First-principles data

trigonal BaZnO2 (P3_121, trigonal) / DFT-r2SCAN / cell volume per atom: 16.8 A^3/atom [experimental value: volume 17.00 Å³/atom (diffraction)]
monoclinic ScCuSSe (C2/m, monoclinic) / PET-OMat-S (machine-learned potential) / lowest ω_opt(Γ) (< 0 if imaginary): 82.99 1/cm
tetragonal BaYB12 (P4/mmm, tetragonal), O substituting for B (O(B)) (site 1 of 3), 1/24 substitution / DFT-PBEsol / density of states within about 0.4 eV of the Fermi energy: 0.076 states/eV per atom
triclinic Y8GaAl2 (P-1, triclinic), neutral Al self-interstitial (Al(i)), 33-site supercell, all Δμ = 0 relative to the elemental phases / BEEF-vdW (remark: doubtful: it includes the strain energy of another functional's geometry) / E_form: -0.06 eV
Mg5Zn (R32), (10-10) surface, 7.7 Å film / DFT-r2SCAN / mean NN distance: 2.845 Å / separation of the film's two opposite outermost atomic planes: 6.665 Å / shortest interatomic contact: 2.721 Å
monoclinic BaTiV2O8(110) (C2/m, monoclinic), 14.1 Å slab / DFT-HSE06 / conduction band minimum below the vacuum level: 3.55 eV
Hf5Zr2N7 (I4/mmm), C substituting for N (site 2 of 4), 14.3% C / DFT-HSE06 / density of states within about 0.4 eV of the Fermi energy: 0.242 states/eV per atom
tetragonal RuIr2Co(100) (I4/mmm, tetragonal), 5.6 Å slab / N12 (remark: doubtful) / density of states within about 0.2 eV of the Fermi energy: 1.625 states/eV per atom
orthorhombic MoCoGe4 (Pmc2_1, orthorhombic), neutral vacancy on the Mo sublattice (V(Mo)), 24 atoms/cell / DFT (LDA) / density of states within about 0.4 eV of the Fermi energy: 0.457 states/eV per atom
tetragonal CaNi4Sb2(100) (P4_2/mnm, tetragonal), 3.8 Å slab / DFT (LDA) / density of states within about 0.2 eV of the Fermi energy: 1.368 states/eV per atom
rhombohedral SrLaAsS (R3m, rhombohedral) / N12-SX / average electron effective mass: 0.33 m0
cubic CoV(110) (Pm-3m, cubic), 8.1 Å slab / N12 (remark: doubtful: it includes the strain energy of another functional's geometry) / surface energy γ: 2.48 J m⁻²
rhombohedral Hf2CoNiSi2 (R3m, rhombohedral) / DFT-r2SCAN / length of lattice vector a: 4.077 Å / cell length c: 19.91 Å
orthorhombic CaGeO3 perovskite(001), 5.3 Å slab / DFT-r2SCAN / IP: 5.32 eV
orthorhombic Nb3Ru(001) (Cmcm, orthorhombic), 4.5 Å slab / MS-B86bl (remark: doubtful: it includes the strain energy of another functional's geometry) / surface energy γ: 2.46 J m⁻²
Zr2CoGa3, (10-10) film, about 9 Å thick (on the ordered crystal's own axes), with Sn for the outermost Ga / DFT-HSE06 / density of states within about 0.2 eV of the Fermi energy: 0.563 states/eV per atom
orthorhombic La2NTe (Cccm, orthorhombic), Br substituting for Te (Br(Te)), 1/8 substitution / DFT-PBEsol / density of states within about 0.4 eV of the Fermi energy: 0.558 states/eV per atom
K2NbRuO6 (Fm-3m), neutral Nb vacancy, 40-atom cell / DFT-r2SCAN / average displacement of first-nearest-neighbor atoms away from the defect site: 0.233 Å / max. displacement of host atoms: 0.311 Å
tetragonal MgSc4Zr (P4/mmm, tetragonal), Nb substituting for Sc (Nb(Sc)) (next to 8 Sc and 4 Zr), 1/16 substitution / DFT-PBEsol / density of states within about 0.4 eV of the Fermi energy: 1.377 states/eV per atom
BaTiNiAs2 (I-4m2) / DFT-HSE06 / computed minimum direct band gap: 0.454 eV
Sr2Ga2Al (C2/m), (010) surface, 4.6 Å film / DFT-r2SCAN / surface energy γ: 0.71 J m⁻²
chalcopyrite AgInTe2 / DFT-r2SCAN / heat of formation: -0.38 eV per atom [experimental value: formation enthalpy -115.1 kJ/mol (powder, 298 K, solid-state EMF at 420-489 K)]
trigonal V5Mo (P-3m1, trigonal), Hf substituting for vanadium (Hf(V)) (site 1 of 3), 1/30 substitution / DFT-r2SCAN / density of states within about 0.4 eV of the Fermi energy: 1.333 states/eV per atom
rhombohedral Sc2SiS(11-20) (R-3m, rhombohedral), 3.7 Å slab / DFT-HSE06 / computed minimum direct band gap: 0.898 eV
orthorhombic MgSiN2 (Pna21), Co substituting for Si, 1 in 8 / DFT-r2SCAN / net spin magnetisation per cell: 5 Bohr magnetons / highest spin moment of any atom: 2.924 Bohr magnetons
tetragonal BaIrRhB2 (I-4m2, tetragonal), P substituting for B (P(B)), 1/10 substitution / r²SCAN+SOC / density of states within about 0.4 eV of the Fermi energy: 0.278 states/eV per atom
tetragonal Sr2Pt2Pd2P3(100) (I-4m2, tetragonal), 8.3 Å slab / SOGGA / WF: 3.84 eV
trigonal Hf2ZrS2Se4 (P3m1, trigonal) / rev-vdW-DF2 / computed largest spacing between adjacent energy levels near the Fermi level: 0.263 eV / computed electronic gap between occupied and empty levels: 0.263 eV
tetragonal TiNb7 (I4/mmm, tetragonal) / PET-OMAD-S (machine-learned potential) / lowest ω_opt(Γ) (< 0 if imaginary): 102.3 1/cm
tetragonal perovskite PbTiO3, Si substituting for Pb (Si(Pb)), 1/8 substitution / DFT-HSE06 / energy of substitution: 0.28 eV
orthorhombic La2CN3Cl (Cmmm, orthorhombic), Te substituting for Cl (Te(Cl)), 1/4 substitution / DFT-PBEsol (remark: doubtful) / net spin magnetisation per cell: 0.337 Bohr magnetons / highest spin moment of any atom: 0.136 Bohr magnetons
tetragonal Ti2NiZn5 (I4/mmm, tetragonal), neutral Ti-on-Zn antisite (Ti(Zn)) (next to 4 Ni and 8 Zn), 32-site supercell, all Δμ = 0 relative to the elemental phases / r²SCAN+rVV10 / E_form: 0.01 eV